Ta2CuAl5 in P4/mmm / EAM (force field) / volume per atom 16 A^3/atom
Sn4Sb3As in Pm-3m / PET-OMAD-S (machine-learned potential) / volume per atom 27 A^3/atom
HfTaN2 in P-6m2 / DFT-PBEsol / volume per atom 11 A^3/atom
YAl2Si2 in P-3m1 / PET-OMAD-S (machine-learned potential) / volume per atom 20 A^3/atom; vs observed: volume = 20.06 Å³/atom (diffraction)
alpha-lithium aluminium oxide in R-3m, at 1.5 GPa / DFT-PBEsol / volume per atom 8 A^3/atom; vs observed: LiAlO2 (P41212) at ambient pressure: volume = 10.43 Å³/atom (345 K, diffraction)
gold in Fm-3m / DFT (LDA) / volume per atom 17 A^3/atom; vs observed: volume = 16.88 Å³/atom (293 K, diffraction)
zirconium monosulfide in P4/nmm / DFT-PBE / volume per atom 18 A^3/atom; vs observed: volume = 19.88 Å³/atom (diffraction)
T2-MgAl2C2, +0.8% biaxial strain in the (11-20) plane / DFT-PBEsol / volume per atom 12 A^3/atom; vs observed: unstrained MgAl2C2 (P-3m1): volume = 11.49 Å³/atom (298 K, diffraction)
Ta2Nb3 in R-3m / DFT-PBEsol / volume per atom 18 A^3/atom
K4Cl3F in Pm-3m / DFT (LDA) / volume per atom 26 A^3/atom
cubic hafnium monoboride / DFT-PBE / volume per atom 14 A^3/atom
caesium silver bismuth chloride double perovskite / DFT-r2SCAN / volume per atom 32 A^3/atom; vs observed: volume = 31.43 Å³/atom (293 K, diffraction)
titanium in P6/mmm / DFT-PBE / volume per atom 17 A^3/atom; vs observed: Ti (P63/mmc): volume = 17.66 Å³/atom (diffraction)
Zn2STe in P3m1, -2% biaxial strain in the (0001) plane / Stillinger-Weber (force field) / volume per atom 24 A^3/atom
antifluorite disodium telluride, -1% uniaxial strain along [001] / DFT (LDA) / volume per atom 30 A^3/atom; vs observed: unstrained Na2Te (Fm-3m): volume = 32.42 Å³/atom (diffraction)
beta-cristobalite silicon(IV) oxide in I-42d / BKS (force field) / volume per atom 17 A^3/atom; vs observed: SiO2 (P3121): volume = 12.58 Å³/atom (diffraction)